At the GGA-PBEsol level, orthorhombic HfNbTi<sub>2</sub>O<sub>8</sub> (Cmm2, orthorhombic) (remark: doubtful) shows a density of states within about 0.4 eV of the Fermi level of 0.345 states/eV per atom and a spin polarisation near the Fermi level of 37.84 %.
According to optB88-vdW, tetragonal Cr<sub>2</sub>Au (I4/mmm, tetragonal) (lattice fixed to that of Cr<sub>2</sub>Tl) has a density of states within about 0.2 eV of the Fermi level of 1.340 states/eV per atom and a mean Fermi velocity of 2.588 10⁵ m/s.
According to GGA-PBEsol, rhombohedral ErVC<sub>2</sub> (R-3m, rhombohedral) (lattice fixed to that of ErNbC<sub>2</sub>) has a mean distance to the nearest neighbour of 2.257 Å and a mean distance from the V site to its 6 nearest neighbours of 2.187 Å.
At the GGA-PBEsol level, D03 Fe<sub>3</sub>Ga (Fm-3m, cubic) (remark: without LO-TO splitting) shows a top optical phonon of 286 cm⁻¹.
According to GGA-PBEsol, rhombohedral Li<sub>2</sub>I<sub>3</sub> (R-3c, rhombohedral) (P = 8 GPa) has a change in volume of -20.97 %.
According to GGA-PBEsol, cubic NaBi<sub>2</sub> (Fd-3m, cubic) (remark: doubtful) has a density of states within about 0.2 eV of the Fermi level of 0.386 states/eV per atom.
Experimentally, NbCo2 (Fd-3m) has a formation enthalpy of -13.7 kcal/mol (298 K). According to GGA-PBE, NbCo2 (P-3m1) has an energy of formation of 0.25 eV per atom.
According to HSE06 hybrid DFT, monoclinic CuGaSi<sub>2</sub>O<sub>6</sub> (C2/c, monoclinic) (lattice fixed to that of CuAlSi<sub>2</sub>O<sub>6</sub>) has a theoretical smallest direct gap of 3.935 eV.
At the DFT-LDA level, cubic Cs<sub>2</sub>AgYCl<sub>6</sub> (Fm-3m, cubic) (lattice fixed to that of Cs<sub>2</sub>NaYCl<sub>6</sub>) shows a theoretical smallest direct gap of 3.985 eV.
At the r2SCAN meta-GGA level, a freestanding sheet of FeSe (remark: doubtful) shows a work function of 4.49 eV.
At the HSEsol level, orthorhombic HfZrMo<sub>2</sub>O<sub>8</sub> (C222, orthorhombic) shows a largest spin moment on one atom of 1.146 μB.
According to r2SCAN meta-GGA, monoclinic In<sub>3</sub>AlN<sub>4</sub> (Pm, monoclinic) has a volume of 14.2 Å³ per atom.
According to CHGNet 0.3.0 (machine-learned potential), cubic CsKRuF<sub>6</sub> (F-43m, cubic) (remark: without LO-TO splitting) has a top optical phonon of 524 cm⁻¹.
According to GGA-PBEsol, monoclinic Pd<sub>2</sub>Ni<sub>2</sub>GeSi<sub>3</sub> (Pm, monoclinic) ((010)-plane biaxial strain: +1.5%) has a density of states within about 0.2 eV of the Fermi level of 0.282 states/eV per atom, an energy relative to the unstrained cell of 2.528 meV/atom and a mean in-plane stress, positive in tension of 1.291 GPa.
At the WC level, AgInBi (Imm2) (-1% uniaxial strain along [010]) shows a theoretical band gap of 0.00 eV.
According to PBE0@PBE, monoclinic Sn<sub>4</sub>Se<sub>5</sub>S<sub>3</sub> (Cm, monoclinic) (ordered Cm structure with 58% unlike-atom pairs) has a theoretical band gap of 1.97 eV.
As measured, Ti (Im-3m) has a = 3.32 Å (bcc) and a density of 4.32 g/cm³ (β, bcc, high-temperature phase, actual measurement temperature unclear). According to DFT-LDA, Ti (Im-3m) has a lattice constant a of 3.162 Å, a density of 5.030 g/cm³ and a mean distance to the nearest neighbour of 2.738 Å.
At the PBE+D3(BJ) level, quartz-type AlAsO<sub>4</sub> shows a mean electron mass of 0.62 electron masses.
According to GGA-PBEsol, beta-pyrochlore RbOs<sub>2</sub>O<sub>6</sub> has an energy of formation of -1.26 eV per atom.
At the GGA-PBEsol level, WRuSi (P-62m) (remark: doubtful: the average over energy may be far from the value at the Fermi level itself, and can even change the other way) shows a density of states within about 0.2 eV of the Fermi level of 0.938 states/eV per atom.
According to MACE-MPA-0 (machine-learned potential), ScAlGa2N4 (R3m) has a lowest optical phonon at the zone centre (negative if imaginary) of 99.29 cm⁻¹.
According to PET-MAD-S 1.6 (machine-learned potential), a freestanding sheet of Hf<sub>2</sub>ZrS<sub>6</sub> (biaxially strained in plane by -0.75%) has an energy relative to the unstrained cell of 1.221 meV/atom and a mean in-plane stress, positive in tension of -0.678 N/m.
Experimentally, CdTe (F-43m) has a volume of 34.01 Å³/atom (diffraction). According to Stillinger-Weber (force field), hexagonal CdTe has a volume of 34.0 Å³ per atom.
As measured, WO3 (P4/nmm) has a volume of 13.83 Å³/atom (diffraction). At the GGA-PBE level, WO3 (P4/nmm) shows a volume of 14.3 Å³ per atom.
According to PET-OMAD-S (machine-learned potential), trigonal SnSi<sub>7</sub>C<sub>8</sub> (P3m1, trigonal) has a bulk modulus of 199 GPa.
According to DFT-LDA, trigonal Na<sub>2</sub>AgI<sub>3</sub> (P-3m1, trigonal) ((0001)-plane biaxial strain: +1.6%) has a volume of 29.4 Å³ per atom.
At the PET-MAD-S 1.6 (machine-learned potential) level, cubic La<sub>4</sub>SbP<sub>3</sub> (Pm-3m, cubic) shows a volume of 29.3 Å³ per atom.
Measurements on PbFCl (P4/nmm) find a volume of 20.31 Å³/atom (diffraction). According to r2SCAN meta-GGA, matlockite (PbFCl) (P4/nmm) has a volume of 20.4 Å³ per atom.
At the RPBE level, WS3 (P4/ncc) shows a theoretical band gap of 1.07 eV.
According to SevenNet-0 (machine-learned potential), cubic CeO (Fm-3m, cubic) ((111)-plane biaxial strain: -0.5%) (remark: without LO-TO splitting) has a top optical phonon of 256 cm⁻¹.
At the r2SCAN meta-GGA level, monoclinic HfZr<sub>5</sub>C<sub>3</sub>N<sub>3</sub> (Cm, monoclinic) (lattice fixed to that of HfTi<sub>5</sub>C<sub>3</sub>N<sub>3</sub>) shows a density of states within about 0.4 eV of the Fermi level of 0.193 states/eV per atom.
According to GGA-PBE, a freestanding sheet of Bi<sub>2</sub>Te<sub>3</sub> has an electron affinity of 4.51 eV.